First-principles data

## Ge2N2O [Cmc21]
PBEsol results
a: 9.345 Å
cell parameter along the b axis: 5.785 Å
unit cell dimension c: 5.129 Å
mass density: 4.534 g cm⁻³
average nearest-neighbor distance: 1.791 Å
closest atom–atom distance: 1.768 Å
observed: a = 9.312, b = 5.755, c = 5.105 Å (time-of-flight neutron diffraction, on the paper's own axes)

## InAl5As6 [P1], neutral As-site vacancy (V_As) (site 2 of 6), 24-atom cell, chemical potentials of the pure elements
r2SCAN results
formation energy E_f: 3.1 eV

## c-BP, (110) face, d_slab = 16.1 Å
PBEsol results
remark: doubtful: it includes the strain energy of another functional's geometry
E_surf: 2.2 J/m²

## rock salt HfN [Fm-3m], (110) face, d_slab = 19.3 Å
LDA results
remark: doubtful: it includes the strain energy of another functional's geometry
E_surf: 3.2 J/m²